fluorite-type PtIn2: calculated and measured properties

Melting point. Calculations give 1343 K with PET-MAD corrected by r²SCAN, by thermodynamic integration. Measurements give 1039 °C, or 1312 K (CaF2 type (C1), incongruent, peritectic).

Density. Calculations give 10.38 g/cm³ with DFT-PBE, 10.9 g/cm³ with DFT-PBEsol, 10.74 g/cm³ with DFT-r2SCAN, 10.96 g/cm³ with revTPSS and 10.89 g/cm³ with r²SCAN+rVV10. Experiment gives 10.94 g/cm³ (damiaoite).

Volume. Calculations give 21.9 Å³/atom with DFT-HSE06, 21.69 Å³/atom with N12, 21.89 Å³/atom with DFT-r2SCAN, 21.57 Å³/atom with DFT-PBEsol, 21.58 Å³/atom with PET-OMAD-S (machine-learned potential), 21.57 Å³/atom with WC, 24.16 Å³/atom with BLYP, 22.64 Å³/atom with DFT-PBE, 21.83 Å³/atom with r²SCAN+SOC, 22.6 Å³/atom with optB88-vdW, 21.45 Å³/atom with MS2, 23.09 Å³/atom with RPBE, 21.05 Å³/atom with DFT (LDA) and 21.46 Å³/atom with revTPSS. Experiment gives 21.37 Å³/atom (diffraction) and 21.48 Å³/atom (diffraction).